{"compound": "tungsten vanadium silicide WVSi4", "space_group": "P4/nmm, no. 129", "method": "DFT-r2SCAN", "near-Fermi-level density of states (DOS, window half-width ≈ 0.4 eV) [states/eV per atom]": 0.283}
{"compound": "In2GaP3", "space_group": "I-4m2", "method": "DFT-HSE06", "calculated bandgap energy [eV]": 1.66}
{"compound": "In2GaP2As", "space_group": "I-4m2, no. 119", "system": "(001) in-plane biaxial strain of +3%", "method": "DFT (LDA)", "strain energy [meV/atom]": 12.46, "⟨σ_∥⟩ (tension positive) [GPa]": 2.659}
{"compound": "scandium gallium aluminum nitride ScGa3Al4N8", "space_group": "P3m1, no. 156", "method": "PET-MAD-S 1.6 (machine-learned potential)", "enthalpy of formation [eV/atom]": -1.28}
{"compound": "Al2NP", "space_group": "Pmn21, no. 31", "method": "HISS", "calculated direct band gap [eV]": 1.579}
{"compound": "potassium rubidium tin chloride KRbSnCl6", "space_group": "P3m1, no. 156", "method": "DFT (LDA)", "Voigt–Reuss–Hill shear modulus [GPa]": 5.72, "Young's modulus (Voigt–Reuss–Hill average) [GPa]": 15.70, "max. Γ phonon freq. (computed cell) [1/cm]": 304.5, "isotropic Poisson ratio (VRH)": 0.371}
{"compound": "In5Ga intermetallic", "space_group": "C2/m, no. 12", "method": "SevenNet-l3i5 (machine-learned potential)", "cell volume per atom [Å^3/atom]": 26.3}
{"compound": "MgHg4SeTe4", "space_group": "Imm2, no. 44", "method": "GAM", "enthalpy of formation [eV/atom]": -0.15}
{"compound": "Pt", "space_group": "Fm-3m, no. 225", "system": "(110) in-plane biaxial strain of -0.5%", "method": "WC", "cell volume per atom [Å^3/atom]": 15.1, "experiment": "unstrained Pt (Fm-3m): volume = 15.09 Å³/atom (diffraction)"}
{"compound": "LaCuAl5 intermetallic", "space_group": "P4/mmm, no. 123", "method": "PET-OMAD-S (machine-learned potential)", "compression modulus [GPa]": 75}
{"compound": "Ca3BAsO3", "space_group": "P63/mmc, no. 194", "method": "r²SCAN50", "calculated direct band gap [eV]": 5.212}
{"compound": "In2STe2", "space_group": "Imm2, no. 44", "method": "DFT-PBEsol", "Voigt–Reuss–Hill shear modulus [GPa]": 12.94, "Young's modulus (Voigt–Reuss–Hill average) [GPa]": 32.36, "isotropic Poisson ratio (VRH)": 0.251, "aggregate compressional wave velocity V_P [km/s]": 2.695, "transverse elastic wave velocity in the polycrystal [km/s]": 1.554}
{"compound": "Sn2In2STe4", "space_group": "P-3m1, no. 164", "method": "DFT (LDA)", "remark": "without LO-TO splitting", "highest Γ-point phonon frequency [1/cm]": 182}
{"compound": "AlInSSe2", "space_group": "Cc", "method": "DFT-HSE06", "remark": "doubtful: it includes the strain energy of another functional's geometry", "mixing energy relative to Al2SSe2 and In2SSe2 in the Cc structure [meV/atom]": 2.098}
{"compound": "potassium sodium indium fluoride K2NaInF6", "space_group": "I4/m, no. 87", "method": "DFT-PBEsol", "cell volume per atom [Å^3/atom]": 15.6}
{"compound": "barium strontium magnesium arsenide BaSrMg4As4", "space_group": "C2/m, no. 12", "method": "WC", "hole effective mass (harmonic mean over directions) [m0]": 0.241}